Q: What does r2SCAN meta-GGA give for Tl4HgPu3O12 [Im-3m]?
A: The calculated electronic band gap is 0.12 eV.

Q: What does HSE06 hybrid DFT give for KLi2ScCl6 [R3]?
A: The calculated electronic band gap is 5.66 eV.

Q: What does HSE06 hybrid DFT give for strontium zirconium trioxide [P4/mbm]?
A: The calculated electronic band gap is 4.82 eV.

Task: estimate the r2SCAN meta-GGA result for RaBi2F12 [P1].
Answer: calculated electronic band gap 3.23 eV

Task: estimate the HSE06 hybrid DFT result for Ca2Mg(NO3)6·12H2O [R-3].
Answer: calculated electronic band gap 5.83 eV

Task: estimate the HSE06 hybrid DFT result for Ag2ZnSiSe4 [I-4].
Answer: calculated electronic band gap 1.98 eV

Q: What does HSE06 hybrid DFT give for Ba4AcIr3O12 [C2/m]?
A: The calculated electronic band gap is 1.36 eV.

Task: estimate the r²SCAN+U result for RbCeCoF6 [Imma].
Answer: calculated electronic band gap 2.15 eV

Q: What does r2SCAN meta-GGA give for Na2NpS3 [C2/m]?
A: The calculated electronic band gap is 1.16 eV.

Task: estimate the HSE06 hybrid DFT result for Ag2(NO3)Cl [Pnma].
Answer: calculated electronic band gap 3.25 eV

Q: What does HSE06 hybrid DFT give for Sr2CaRh3O8 [R3m]?
A: The calculated electronic band gap is 0.23 eV.

Task: estimate the HSE06 hybrid DFT result for ferric iodate [P6_3].
Answer: calculated electronic band gap 3.74 eV
Measurements on it find a band gap of 2.1 eV (powder, optical absorption).

Q: What does HSE06 hybrid DFT give for MnGa2Br4Cl4 [C2/m]?
A: The calculated electronic band gap is 4.47 eV.

Q: What does r2SCAN meta-GGA give for NiRu4P3 [P6_3mc]?
A: The calculated electronic band gap is 0.00 eV.

Q: What does HSE06 hybrid DFT give for CoAuSe2 [P63/mmc]?
A: The calculated electronic band gap is 0.55 eV.

Q: What does GW (G₀W₀@r²SCAN) give for CaV2O5 [Pmmn]?
A: The calculated electronic band gap is 2.66 eV.